crystal & symmetry & system & measured & method & remark & result \\
\hline
orthorhombic PdPtTi$_{2}$Si$_{2}$ & Pmn2$_{1}$, orthorhombic & (100) surface, 3.8 Å thin film & - & PET-OMat-S (machine-learned potential) & - & surface energy per unit area 1.95 J m⁻² \\
monoclinic AuPt$_{3}$ZrLu & Cm, monoclinic & - & - & r2SCAN & - & calculated energy gap 0.00 eV \\
monoclinic Au$_{2}$P$_{3}$ & C2/m, monoclinic & - & formation enthalpy = -102.5 kJ/mol (298 K) & PBEsol & - & E$_{f}$ -0.12 eV/atom \\
O3-RhNaO$_{2}$ & - & neutral Na vacancy, simulation box of 28 atoms & - & PBEsol & - & average nearest-neighbor outward relaxation at the defect site 0.042 Å; maximum displacement of a host atom from its unrelaxed position 0.086 Å \\
trigonal AlGaPSb & P3m1, trigonal & - & - & PBE & doubtful & c$_{44}$ 27.83 GPa; Poisson's ratio ν$_{H}$ in the Hill approximation 0.265; Vickers hardness (empirical model) 4.734 GPa; polycrystalline longitudinal sound velocity 4.909 km s⁻¹; polycrystalline transverse sound velocity 2.775 km s⁻¹; Debye temperature derived from elastic moduli 312.5 K \\
monoclinic SnAl$_{2}$Ga$_{2}$O$_{8}$ & C2/m, monoclinic & neutral O vacancy (site 3 of 4), simulation box of 39 atoms & - & HSE06 & - & calculated largest E$_{g}$ near the Fermi energy 2.960 eV; calculated energy gap between occupied and unoccupied states 2.960 eV \\
cubic trichromium silicide & Pm-3n, cubic & Cr-site Nb, doped with 8.33% niobium & - & PBEsol & - & lattice parameter a 4.524 Å; doped-site bond distance d$_{avg}$, averaged over the 14 nearest neighbours 2.660 Å; relative variation of the volume per atom 3.961 % \\
cubic chromium monosilicide & P2$_{1}$3, cubic & - & - & r2SCAN & - & mean density of states in a window of roughly ±0.2 eV centred on E$_{F}$ 0.965 states/eV per atom \\
ZrSnSe4 & P2/m & sheet, 1 layer & - & optB88-vdW & doubtful: it includes the strain energy of another functional's geometry & E$_{f}$ -0.72 eV/atom \\
Bi4Te2Se & R-3m & neutral Se vacancy, 28-atom cell, from the pure elements & - & PET-OMat-S+D3(BJ) (machine-learned potential) & - & E$_{f}$ 1.93 eV \\
tetragonal CCOC & I4/mmm, tetragonal & (100) surface, 3.8 Å thin film & - & PBE & - & mean density of states in a window of roughly ±0.2 eV centred on E$_{F}$ 0.191 states/eV per atom \\
HfCl4 & P-1 & neutral Cl vacancy (2-fold site), 30-atom cell, Cl-rich & - & PBE+D3(BJ) & - & E$_{f}$ 4.03 eV \\
cubic ZnRhIrGe & F-43m, cubic & (110) surface, 8.6 Å thin film & - & PW91 & doubtful: it includes the strain energy of another functional's geometry & surface energy per unit area 1.09 J m⁻² \\
PtSnSe$_{2}$S$_{2}$ & - & free-standing 2D crystal & - & r2SCAN & - & mixing enthalpy ΔH$_{mix}$ with respect to SnPtSe$_{4}$ and SnPtS$_{4}$ in the same 2D structure -11.12 meV/atom \\
tetragonal GeSi$_{5}$N$_{8}$ & I-4, tetragonal & neutral Si vacancy (site 1 of 2), simulation box of 28 atoms & - & RPBE & - & net μ$_{spin}$ per cell 4 Bohr magnetons; largest atomic spin magnetic moment 0.619 Bohr magnetons \\
TiTa2 & P-3m1 & (0001) surface, 5.7 Å film & - & PBE & - & mean density of states in a window of roughly ±0.2 eV centred on E$_{F}$ 1.360 states/eV per atom \\
rhombohedral BiAlO$_{3}$ & R-3, rhombohedral & (11-20) surface, 10.1 Å thin film & - & r2SCAN & - & ionization potential (IP) 6.02 eV \\
Y$_{2}$C$_{2}$IBr & - & free-standing 2D crystal & - & PBEsol & - & nearest-neighbor distance averaged over all atoms 2.201 Å; geometric thickness (center to center of the outermost atoms) 7.034 Å; lattice parameter a 3.783 Å; cell length b 7.023 Å; average distance d$_{avg}$ from I to the 3 nearest atoms 3.104 Å; average distance d$_{avg}$ from Br to the 3 nearest atoms 2.906 Å \\
tetragonal Cd$_{2}$SeS & P-4m2, tetragonal & - & - & HSE06@PBE & - & calculated energy gap 1.65 eV \\
AgCrS2 & R3m & (11-20) surface, 3.5 Å film & - & PBE & - & WF 4.85 eV \\
B4 magnesium monoxide & - & (10-10) surface, 11.4 Å thin film & MgO (Fm-3m): mean surface energy = 1.04 J/m² (total surface energy, extrapolated to 0 K, heat of solution) & PBEsol & - & surface energy per unit area 1.41 J m⁻² \\
CuCr4FeS8 & F-43m & P substituting for S (next to 3 Cr and 1 Cu), 12.5% P & - & PBE+D2 & not the ground state & mean density of states in a window of roughly ±0.4 eV centred on E$_{F}$ 0.505 states/eV per atom; spin polarization near the Fermi level -5.89 %; net μ$_{spin}$ per cell 13.71 Bohr magnetons; largest atomic spin magnetic moment 2.777 Bohr magnetons \\
ZrWCO & R3m & Ti substituting for Zr, 1 in 7 & - & r2SCAN & doubtful: it includes the strain energy of another functional's geometry & ΔE$_{sub}$ -0.15 eV \\
orthorhombic BiSrO$_{2}$I & Cmcm, orthorhombic & (100) surface, 5.9 Å thin film & - & r2SCAN & - & surface energy per unit area 0.73 J m⁻² \\
Al2Cd & I4/mmm & neutral Al-on-Cd antisite, 27-atom cell & - & r2SCAN & - & mean density of states in a window of roughly ±0.4 eV centred on E$_{F}$ 0.373 states/eV per atom \\
rhombohedral Ga$_{4}$P$_{3}$As & R3m, rhombohedral & P-site Sn (site 1 of 3), 1/12 substitution & - & LDA & doubtful: the moment doesn't fit the electron count, so bands are partly filled on this k-mesh & net μ$_{spin}$ per cell 0.554 Bohr magnetons; largest atomic spin magnetic moment 0.198 Bohr magnetons \\
rhombohedral GaInS$_{2}$ & R3m, rhombohedral & free-standing 2D crystal, 1L & - & HSE06@PBE & - & calculated smallest direct gap 2.958 eV \\
4H-carborundum & - & - & SiC (R3m): volume = 10.33 Å³/atom (diffraction) & SevenNet-l3i5 (machine-learned potential) & - & volume 10.5 Å³/atom \\
tetragonal ZnCdMg$_{2}$O$_{4}$ & P4/mmm, tetragonal & O-site N (next to 2 Cd and 4 Mg), 1/16 substitution & - & PBE+D3(BJ) & doubtful & net μ$_{spin}$ per cell 0.363 Bohr magnetons; largest atomic spin magnetic moment 0.130 Bohr magnetons \\
trigonal Cd$_{2}$STe & P3m1, trigonal & neutral H interstitial, 36-atom supercell, referenced to the pure elements & - & PET-MAD-S 1.6 (machine-learned potential) & - & E$_{f}$ 0.99 eV \\
trigonal MoHfCN & P3, trigonal & Mo-site Ru (6-fold site), 1/9 substitution & - & PET-MAD-S 1.6 (machine-learned potential) & - & ΔE$_{sub}$ 2.25 eV \\
orthorhombic IrTiO$_{4}$ & Cmmm, orthorhombic & (100) surface, 9.6 Å thin film & - & PBEsol & - & WF 5.93 eV \\